Computed values

We ran r2SCAN on the (132) surface of Ti6MoRh5 (Cmmm) and found that its surface energy is 2.05 J/m2.
When monoclinic NaScS₂O₈ (C2/m, #12) is calculated with r2SCAN+rVV10, the volume is 12.7 Å³/atom.
We ran r2SCAN on hexagonal PbAuPr (P6₃/mmc, #194) and found that its energy of formation is -0.71 eV/atom.
When monoclinic Al₂GaP₃ (Cc, #9) is calculated with HSE06, the computed least direct gap is 2.63 eV.
We ran r2SCAN on orthorhombic ZnCdSb₂ (P2₁2₁2₁, #19) and found that its density is 6.50 g/cm³, its energy above competing phases is 22 meV/atom and its cohesive energy is 1.98 eV/atom.
We ran HSE06 on triclinic PtC₂O₄N₃H₈Cl₂ (P1̄, #2) and found that its computed band gap is 3.42 eV.
When orthorhombic InCa₂N (Cmcm, #63) is calculated with HSE06, the computed band gap is 0.00 eV. Experimentally, it has a band gap of 0 eV (a metal, no gap).
We ran r2SCAN on orthorhombic TaYN₂ (Pnma, #62) and found that its energy of formation is -1.63 eV/atom.
When triclinic sodium calcium pyrophosphate (P1̄, #2) is calculated with an estimate of Ce³⁺'s light (r2SCAN+U ΔSCF and a learned potential's force constants), the estimated Stokes shift of Ce³⁺ is 0.16 eV and the estimated width of each of Ce³⁺'s two emission bands at 300 K is 161 meV.
We ran r2SCAN+rVV10 on the (100) surface of ScTi3N4 (Pm-3m) and found that its surface energy is 1.66 J/m2.
We ran r2SCAN+rVV10 on monoclinic InSe₂ (C2/m, #12) and found that its net moment is 0.00 μB/atom.
When the (011) surface of Sc3Se (Pnma) is calculated with r2SCAN, the surface energy is 1.08 J/m2.
When ilmenite CdTiO3 (R-3) is calculated with HSE06, the net moment is 0.00 μB/atom.
When B20 TcSi is calculated with r2SCAN, the mean energy of a set of vacancies is 2.13 eV.
We ran HSE06 with spin-orbit coupling on monoclinic HfPbTl₂Se₄ (C2/c, #15) and found that its computed band gap is 0.74 eV.
We ran r2SCAN on a monoclinic Nb₄La₆Sr₅O₂₄(1 0 1̄) slab (C2/c, #15) and found that its surface energy is 1.06 J/m2.